Calculated properties

PBEsol run on L12 Fe3Pt [Pm-3m] finished: mean Fermi velocity = 3.200 10⁵ m/s, spin polarisation near the Fermi level = -46.13 %, largest spin moment on one atom = 2.688 μB; vs experimental value: ordered moment 2.7 μB (for Fe)
r2SCAN run on YScGaN3 [Imm2] finished: mean electron mass = 0.39 m_e
mBEEF run on NpNi2Si2 [I4/mmm] finished: net moment = 0.01 μB/atom
HSE06 run on NbB2 [P63/mmc] finished: bulk modulus = 287 GPa
SevenNet-l3i5 (machine-learned potential) run on PtNiSi2 [Pm], biaxial ε_∥ = -0.8%, (001) plane finished: volume = 13.6 Å³/atom
r2SCAN run on TaMnPt2 [I4/mmm] finished: net moment = 0.82 μB/atom
LDA run on cubic BaZrO3 [Pm-3m], biaxial ε_∥ = -3%, (110) plane finished: mean electron mass = 0.46 m_e
PBEsol+DMFT run on MnFe2MgN [P4/mmm], biaxial ε_∥ = +1%, (001) plane finished: largest lasting moment of a d shell in the paramagnet = 2.022 μB, largest instantaneous moment of a d shell = 2.651 μB
PBEsol run on Ni2GaS4 [Fd-3m] (remark: without LO-TO splitting) finished: top optical phonon = 370 cm-1
r2SCAN run on Sr4In2Au6Sn3Ge5 [Fmm2] finished: volume = 23.5 Å³/atom
HSE06+D3 run on C4H6O2S2 [P-1] finished: volume = 10.8 Å³/atom; vs experimental value: volume 10.92 Å³/atom (153 K, diffraction)
PBEsol run on Na2ScFeO4 [P2/m] finished: volume = 11.1 Å³/atom
r2SCAN run on BaAuZn2Pb [I4mm], on the lattice of BaAuZn2Ge finished: elastic constant C33 = 129.5 GPa, elastic constant C44 = 27.96 GPa, Poisson's ratio (Hill average) = 0.367, longitudinal speed of sound in a polycrystal = 3.682 km/s, transverse speed of sound in a polycrystal = 1.689 km/s, elastic Debye temperature = 202.2 K
HSE06 run on Ba2YInAg2S2Se4 [C2/m] finished: theoretical band gap = 1.40 eV
rev-vdW-DF2 run on ZrTeHI [R3m] finished: energy of formation = -1.02 eV/atom
r2SCAN run on Au2ZnGa3 [Pn-3m] finished: volume = 18.5 Å³/atom